Simulation summary

Compound & Space group & System & Functional & Remark & Formation energy [eV atom⁻¹] & measured \\
\hline
TaSi3C4 & P3m1 & - & DFT-PBEsol & - & 0.0 & - \\
tantalum niobium nitride (TaNbN) & Cm & - & DFT-PBEsol & - & -1.1 & - \\
Ga2AsSb & P3m1 & - & PBE+D3(BJ) & doubtful: it includes the strain energy of another functional's geometry & -0.2 & - \\
indium gallium selenide (In2GaSe4) & P3m1 & - & optB88-vdW & - & -0.5 & - \\
B6AsN5 & P31m & - & DFT-PBEsol & - & -0.7 & - \\
Ca-Pt-Ga compound CaPtGa & Pnma & - & DFT-r2SCAN & - & -1.0 & - \\
tetragonal BaSnF4 & - & sheet, thickness 1 layer & PBE+D3(BJ) & - & -3.1 & - \\
Cd3SSeTe & Imm2 & - & DFT-PBEsol & doubtful: it includes the strain energy of another functional's geometry & -0.5 & - \\
LiAgTa2Te6 & C2/m & - & DFT-r2SCAN & doubtful: it includes the strain energy of another functional's geometry & -0.4 & - \\
ordered In2Te2.5S0.5 & Cm & - & DFT-PBEsol & - & -0.3 & - \\
zirconium tungsten carbide (ZrWC) & P3m1 & - & DFT-r2SCAN & doubtful: it includes the strain energy of another functional's geometry & -0.4 & - \\
zinc scandium oxide (ZnSc2O4) & R3m & - & DFT-PBEsol & - & -3.0 & - \\
NiP & Pbca & - & WC & doubtful: it includes the strain energy of another functional's geometry & -0.5 & - \\
ordered Ba0.5Ca0.5 & Pm-3m & - & WC & - & 0.0 & - \\
yttrium cobalt carbide (YCoC2) & Amm2 & - & revPBE & doubtful: it includes the strain energy of another functional's geometry & -0.4 & - \\
La-Ce-Ni-Cu compound LaCeNi5Cu5 & Amm2 & - & SevenNet-0 (machine-learned potential) & - & -0.3 & - \\
In2Ga3As3Sb2 & Cm & - & revTPSS & doubtful: it includes the strain energy of another functional's geometry & -0.2 & - \\
In2GaTe2S2 & Pm & - & PET-OMat-S (machine-learned potential) & - & -0.3 & - \\
PbCdTe2O6 & Pm & - & DFT-PBE & doubtful: it includes the strain energy of another functional's geometry & -0.8 & - \\
PbGe3STe2Se & Pm & - & rev-vdW-DF2 & - & -0.2 & - \\
hafnium titanium niobium nitride (HfTiNbN3) & Imm2 & - & DFT-PBE & doubtful: it includes the strain energy of another functional's geometry & -1.6 & - \\
ordered Al0.5Ga0.5InO3 & R3 & - & DFT-PBE & - & -1.9 & - \\
ScGa2PO7 & Cm & - & DFT-PBE & doubtful: it includes the strain energy of another functional's geometry & -2.3 & - \\
ordered Sc0.5Ga0.5N & P3m1 & - & DFT-PBEsol & - & -1.1 & - \\
Hf2P3I3 & Pm & - & PET-OMAD-S (machine-learned potential) & doubtful: it includes the strain energy of another functional's geometry & -0.5 & - \\
ordered Cs0.5Rb0.5ReN2F2 & C2 & - & revTPSS & doubtful: it includes the strain energy of another functional's geometry & -0.9 & - \\
Sr4MgZnN4 & Cmmm & - & SCAN & - & -0.7 & - \\
ordered Nb0.75Ta0.25Al2 & Cm & - & DFT-PBEsol & - & -0.3 & - \\
Ta3ReS4Te4 & Pm & - & SevenNet-0 (machine-learned potential) & doubtful: it includes the strain energy of another functional's geometry & -0.6 & - \\
GaB2N2As & Cm & - & DFT (LDA) & - & -0.4 & - \\
tetragonal FeTe & P4/nmm & sheet, 1 layer & SevenNet-l3i5 (machine-learned potential) & doubtful: it includes the strain energy of another functional's geometry & -0.1 & - \\
ordered Hf0.5Ti0.5O2 & Pmc21 & - & DFT-PBEsol & - & -3.2 & HfTiO4 (orthorhombic alpha-PbO2 type, disordered, Pbcn): formation enthalpy -2034 kJ/mol (powder, 298 K, oxide-melt solution calorimetry with tabulated oxide enthalpies) \\